Simulation summary

Q: What does PBEsol give for ordered Mg₀.₅Zn₀.₅Ag (space group Fm-3m, #225)?
A: The lattice constant a is 6.3779 Å.
When Mg0.5Zn0.5Ag (Fm-3m) is measured, a = 6.452 Å (diffraction).

Q: What does r2SCAN+rVV10 give for rutile-phase TiO₂ ((111)-oriented film at 25% of the full misfit strain on RuO₂, C2/m symmetry, axes of the ideal rutile cell, a ≤ b) (remark: not checked against measurements; its symmetry isn't settled)?
A: The lattice constant a is 4.570 Å, the lattice constant b is 4.570 Å, the lattice constant c is 2.958 Å, the volume per formula unit is 30.89 Å³ and the largest deviation of a cell angle from 90° is 0.4 degrees.

Q: What does LDA give for polar orthorhombic (Pca21) Hf0.5Zr0.5O2 with Ba on 3.12% of the cation sites and compensating vacancies on 1.56% of the O sites ((111) film at +1% biaxial strain, one quasi-random Zr16Hf15BaO63 cell) (remark: not checked against measurements)?
A: The lattice constant a is 5.238 Å, the lattice constant b is 5.022 Å and the lattice constant c is 5.053 Å.

Q: What does r2SCAN+rVV10 give for the planar-constrained layered hexagonal phase of AlN with 4.17% of the cations replaced by Be and 4.17% of the anions by O (fully relaxed, single Al₄₆Be₂N₄₆O₂ SQS) (remark: not checked against measurements)?
A: The lattice constant a is 3.282 Å and the lattice constant c is 4.123 Å.

Task: estimate the r²SCAN result for layered hexagonal (held flat) ZnO with Mg on 25% of the cation sites, with the dopants filling whole columns along c (stress-free, Zn36Mg12O48 cell) (remark: not checked against measurements).
Answer: lattice constant a 3.447 Å and lattice constant c 4.361 Å

Task: estimate the r2SCAN+rVV10 result for planar-constrained hexagonal h-AlN with 16.7% of the cations replaced by In (in-plane lattice fixed to that of wurtzite (0001) at -3% biaxial strain, one Al₄₀In₈N₄₈ special quasirandom structure) (remark: not checked against measurements).
Answer: lattice constant a 3.077 Å and lattice constant c 5.451 Å

Q: What does RPBE give for CsCl-type AlOs?
A: The lattice constant a is 3.033 Å.
In the lab, it shows a = 3.001 Å (B2).

Task: estimate the r2SCAN+rVV10 result for a rutile-based superlattice of TiO₂ and SnO₂ layered parallel to the (110) plane (period of 1 + 1 cation planes, relaxed to zero stress, space group Pm, axes a ≤ b referred to the ideal rutile cell) (remark: not checked against measurements).
Answer: lattice constant a 4.692 Å, lattice constant b 4.692 Å, lattice constant c 3.080 Å, volume per formula unit 33.90 Å³ and largest deviation of a cell angle from 90° 0.9 degrees

Q: What does r2SCAN+rVV10 give for oxygen-deficient Al-doped rutile TiO₂ (2 Ti-site Al and 1 O vacancy in 8 f.u.) (lowest-energy arrangement considered, +2% biaxial epitaxial strain, (100) film, SG P1, axes as in ideal rutile) (remark: not checked against measurements)?
A: The lattice constant a is 4.431 Å, the lattice constant b is 4.625 Å, the lattice constant c is 3.013 Å, the volume per formula unit is 30.86 Å³ and the largest deviation of a cell angle from 90° is 1.9 degrees.

Task: estimate the LDA result for Al₀.₇₅Sc₀.₂₅N:As (wurtzite, 2.08% of anion sites substituted) (fully relaxed, single Al₃₆Sc₁₂N₄₇As SQS) (remark: not checked against measurements).
Answer: lattice constant a 3.223 Å and lattice constant c 4.956 Å

Task: estimate the PBEsol result for wurtzite AlN with B on 8.33% of the cation sites ((0001) film at +2% biaxial strain, one quasi-random Al44B4N48 cell) (remark: not checked against measurements).
Answer: lattice constant a 3.131 Å and lattice constant c 4.851 Å

Q: What does LDA give for wurtzite AlN with Ca on 16.7% of the cation sites and Ge on 16.7% of the cation sites (stress-free, one quasi-random Al32Ca8Ge8N48 cell) (remark: not checked against measurements)?
A: The lattice constant a is 3.194 Å and the lattice constant c is 5.097 Å.

Task: estimate the r²SCAN result for Sn-alloyed polar Pca2₁ ZrO₂ with Sn on 3.12% of cation sites (fully relaxed, single Zr₃₁SnO₆₄ SQS) (remark: not checked against measurements).
Answer: lattice constant a 5.290 Å, lattice constant b 5.070 Å and lattice constant c 5.098 Å

Task: estimate the r2SCAN+rVV10 result for ZrO₂ (polar orthorhombic, No. 29) doped with V on 12.5% of cation sites and N on 6.25% of anion sites (fully relaxed, single Zr₂₈V₄O₆₀N₄ SQS) (remark: not checked against measurements; the polar phase is strongly distorted; a more distorted form of the stress-free polar phase is lower).
Answer: lattice constant a 5.316 Å, lattice constant b 5.033 Å and lattice constant c 5.073 Å

Task: estimate the r²SCAN result for ε-ZrH2 (space group I4/mmm).
Answer: lattice constant a 3.521 Å and lattice constant c 4.433 Å
In the lab, it shows a = 3.495, c = 4.463 Å (diffraction).

Q: What does r²SCAN give for cubic rocksalt (B1) AlN with calcium and titanium substituting 4.17% and 4.17% of the cations, respectively (fully relaxed, single Al₄₄Ca₂Ti₂N₄₈ SQS) (remark: not checked against measurements)?
A: The lattice constant a is 4.090 Å.

Q: What does r2SCAN+rVV10 give for zinc blende Ga0.75Sc0.25N with Al on 16.7% of the cation sites (stress-free, one quasi-random Ga28Sc12Al8N48 cell)?
A: The lattice constant a is 4.562 Å.

Task: estimate the PBEsol result for LaPd intermetallic (space group Cmcm, #63).
Answer: lattice constant a 3.9194 Å, lattice constant b 10.9363 Å and lattice constant c 4.5794 Å
When LaPd (Cmcm) is measured, a = 3.947, b = 11.036, c = 4.663 Å (Guinier powder diffraction, on the paper's own axes).

Q: What does LDA give for anatase TiO₂:La,H (2 La replacing Ti, 2 interstitial H, 8-formula-unit cell) (most stable of the configurations tested, unstressed P-1 structure, axes as in ideal anatase with a ≤ b) (remark: not checked against measurements; the anatase cell is partly reconstructed)?
A: The lattice constant a is 3.692 Å, the lattice constant b is 3.928 Å, the lattice constant c is 10.804 Å, the volume per formula unit is 38.40 Å³ and the largest deviation of a cell angle from 90° is 10.6 degrees.

Q: What does r²SCAN give for Ti-alloyed polar Pca2₁ ZrO₂ with Ti on 6.25% of cation sites ((111)-oriented film at -3% biaxial strain, single Zr₃₀Ti₂O₆₄ special quasirandom structure) (remark: not checked against measurements)?
A: The lattice constant a is 5.208 Å, the lattice constant b is 5.000 Å and the lattice constant c is 5.032 Å.

Q: What does PBEsol give for anatase-type TiO₂ with Ti-site co-doping by 1 La and 1 Sb per 8 formula units (lowest-energy config. found, stress σ = 0, s.g. P1, ideal anatase axes a ≤ b) (remark: not checked against measurements)?
A: The lattice constant a is 3.780 Å, the lattice constant b is 3.865 Å, the lattice constant c is 10.432 Å, the volume per formula unit is 38.10 Å³ and the largest deviation of a cell angle from 90° is 0.7 degrees.

Q: What does r2SCAN+rVV10 give for NaCl-type GaN with In substituting 8.33% of the cations (fully relaxed, single Ga₄₄In₄N₄₈ SQS) (remark: not checked against measurements)?
A: The lattice constant a is 4.252 Å.

Task: estimate the PBEsol result for anatase TiO2 with 2 Lu for Ti and 1 O vacancy in 8 formula units (lowest arrangement found, stress-free, space group P1, the ideal anatase cell's axes a ≤ b) (remark: not checked against measurements; the anatase cell is probably only metastable; the anatase cell is partly reconstructed).
Answer: lattice constant a 3.574 Å, lattice constant b 3.760 Å, lattice constant c 10.471 Å, volume per formula unit 35.04 Å³ and largest deviation of a cell angle from 90° 3.9 degrees

Q: What does r²SCAN give for YMgIn (space group P-62m)?
A: The lattice constant a is 7.527 Å and the lattice constant c is 4.662 Å.

Q: What does LDA give for wurtzite GaN co-doped with Zn (16.7% of cation sites) and Zr (16.7% of cation sites) ((0001)-oriented film at 0% biaxial strain, single Ga₃₂Zn₈Zr₈N₄₈ special quasirandom structure) (remark: not checked against measurements)?
A: The lattice constant a is 3.238 Å and the lattice constant c is 5.167 Å.

Task: estimate the LDA result for wurtzite AlN co-doped with Mg (16.7% of cation sites) and Ti (16.7% of cation sites) (fully relaxed, single Al₃₂Mg₈Ti₈N₄₈ SQS) (remark: not checked against measurements).
Answer: lattice constant a 3.168 Å and lattice constant c 4.959 Å

Q: What does LDA give for layered hexagonal phase of AlN containing magnesium at 8.33% and titanium at 8.33% of the cation sites, constrained to stay flat (in-plane lattice fixed to that of wurtzite (0001) at -3% biaxial strain, one Al₄₀Mg₄Ti₄N₄₈ special quasirandom structure) (remark: not checked against measurements)?
A: The lattice constant a is 3.037 Å and the lattice constant c is 4.514 Å.

Task: estimate the r²SCAN result for planar-constrained hexagonal h-GaN with 4.17% of the cations replaced by Er (fully relaxed, single Ga₄₆Er₂N₄₈ SQS) (remark: not checked against measurements).
Answer: lattice constant a 3.331 Å and lattice constant c 4.747 Å

Task: estimate the r2SCAN+rVV10 result for layered hexagonal phase of GaN containing calcium at 12.5% and silicon at 12.5% of the cation sites, constrained to stay flat (fully relaxed, single Ga₃₆Ca₆Si₆N₄₈ SQS) (remark: not checked against measurements).
Answer: lattice constant a 3.379 Å and lattice constant c 4.589 Å

Q: What does r²SCAN give for a random fcc Al₀.₉₁₇Li₀.₀₈₃ solid solution?
A: The lattice constant a is 3.998 Å, the mean Al-Al bond length is 2.829 Å, the mean Al-Li bond length is 2.818 Å and the mean Li-Li bond length is 2.824 Å.

Q: What does LDA give for wurtzite AlN with Yb on 33.3% of the cation sites (stress-free, one quasi-random Al32Yb16N48 cell) (remark: not checked against measurements)?
A: The lattice constant a is 3.302 Å and the lattice constant c is 5.064 Å.

Q: What does r²SCAN give for CsCl-type RhHf (remark: the lattice has imaginary phonons at 295 K in one or more functionals)?
A: The lattice constant a is 3.254 Å.
When it is measured, a = 3.227 Å (CsCl type, X-ray diffraction).